Q: What does HSE06 hybrid DFT give for Ca2Pd4CuAs3 [P-4m2]?
A: The density of states within about 0.4 eV of the Fermi level is 0.374 states/eV per atom.

Task: estimate the SOGGA result for a (010) film of NiRb2S2 (≈11-Å-thick layer with the outermost S substituted by Te, indices in the ordered crystal's lattice basis).
Answer: work function 3.66 eV

Task: estimate the PBEsol+D3(BJ) result for gallium incorporated on the indium sublattice (GaIn) in a sheet of indium monosulfide (1/18 substitution) (remark: doubtful: it includes the strain energy of another functional's geometry).
Answer: substitution energy -0.22 eV

Task: estimate the HSE06 hybrid DFT result for SrHOI [Pnma].
Answer: lattice constant a 7.760 Å, lattice constant b 4.252 Å, lattice constant c 10.97 Å, density 4.248 g/cm³, mean distance to the nearest neighbour 1.860 Å and shortest distance between two atoms 0.962 Å
Experiment gives it a = 7.729 Å (synchrotron X-ray powder diffraction, on the paper's own axes).

Task: estimate the HSEsol result for the (010) surface plane of Pd3PtMg2 [Cmmm] (6.1 Å thick film).
Answer: calculated band gap 0.00 eV

Task: estimate the r2SCAN+SOC result for the (001) surface plane of InLa8Mg2 [C2/m] (15.2 Å thick film).
Answer: surface energy 0.92 J/m2

Task: estimate the HSE06 hybrid DFT result for arsenic incorporated on the silicon sublattice (AsSi) (site 4 of 11) in Si11C [P3m1] (doped with 2.27% arsenic).
Answer: density of states within about 0.4 eV of the Fermi level 0.091 states/eV per atom

Task: estimate the r2SCAN meta-GGA result for Ga4Au6Sr [P-6m2].
Answer: lattice constant a 7.416 Å and lattice constant c 4.362 Å

Task: estimate the MACE-MPA-0+D3(BJ) (machine-learned potential) result for Sc2S3 [P-3m1].
Answer: energy of formation -1.98 eV/atom
When Sc2S3 (Fddd) is measured, the formation enthalpy is -1171.5 kJ/mol (298 K).

Q: What does r2SCAN+rVV10 give for Y21Se12Cl2 [P-3] (long dopant–dopant distance)?
A: The density of states within about 0.4 eV of the Fermi level is 0.660 states/eV per atom and the interaction energy of the pair (negative for attraction) is 0.013 eV.

Q: What does HISS give for the (110) surface plane of PtCo2 [I4/mmm] (9.3 Å thick film)?
A: The calculated band gap is 0.00 eV.

Task: estimate the HISS result for the (010) surface plane of Ag5IrSc6 [Cmmm] (21.4 Å thick film).
Answer: work function 3.79 eV

Task: estimate the DFT (PBEsol) result for a (10-10) film of PbCuY (~8 Å thick, outermost Cu replaced by Au) (remark: doubtful).
Answer: density of states within about 0.2 eV of the Fermi level 0.598 states/eV per atom

Q: What does rev-vdW-DF2 give for the (010) surface of SnSeTe [Pnma] (4.0 Å film)?
A: The calculated band gap is 0.00 eV.

Q: What does PET-OMat-S+D3(BJ) (machine-learned potential) give for antimony incorporated on the tellurium sublattice (SbTe) (next to 2 Cd and 2 Zn) in Zn2Cd3SeTe4 [F222] (1/12 substitution)?
A: The substitution energy is 1.35 eV.

Task: estimate the HISS result for N substituting for S (next to 2 Ag and 2 Ga) in AgGa2S3I [Cm] (1 in 15).
Answer: calculated gap between filled and empty levels 1.280 eV, net spin moment of the cell 1 μB and largest spin moment on one atom 0.578 μB

Q: What does HSE06 hybrid DFT give for a neutral vacant fluorine site (VF) in KBPO4F [Cc] (48-atom simulation cell)?
A: The calculated widest gap near the Fermi level is 4.038 eV, the calculated gap between filled and empty levels is 2.978 eV, the net spin moment of the cell is 1 μB and the largest spin moment on one atom is 0.188 μB.

Q: What does DFT (PBEsol) give for gallium incorporated on the arsenic sublattice (GaAs) in Y4SbAsSe2 [P2/m] (1/4 substitution) (remark: doubtful)?
A: The substitution energy is 2.04 eV.

Q: What does DFT-LDA give for cobalt incorporated on the niobium sublattice (CoNb) in A15 niobium-tin (1/24 substitution)?
A: The density of states within about 0.4 eV of the Fermi level is 1.053 states/eV per atom.

Task: estimate the r2SCAN meta-GGA result for neutral interstitial helium (He(i)) in SnInAu [F-43m] (24-atom simulation cell).
Answer: largest shift of a host atom 0.027 Å

Task: estimate the HSE06 hybrid DFT result for Mg2Cu4SiGeS8 [Amm2].
Answer: energy of formation -0.78 eV/atom

Task: estimate the r2SCAN+SOC result for strontium incorporated on the barium sublattice (SrBa) in Ag2BaSb2 [Cmme] (1/6 substitution).
Answer: density of states within about 0.4 eV of the Fermi level 0.290 states/eV per atom

Task: estimate the r2SCAN meta-GGA result for Hf4ZrTiN6 [P3].
Answer: density of states within about 0.4 eV of the Fermi level 0.268 states/eV per atom

Task: estimate the r2SCAN+D3(BJ)-ATM result for the (010) surface plane of Ca4SrO5 [C2/m] (3.4 Å thick film).
Answer: surface energy 1.39 J/m2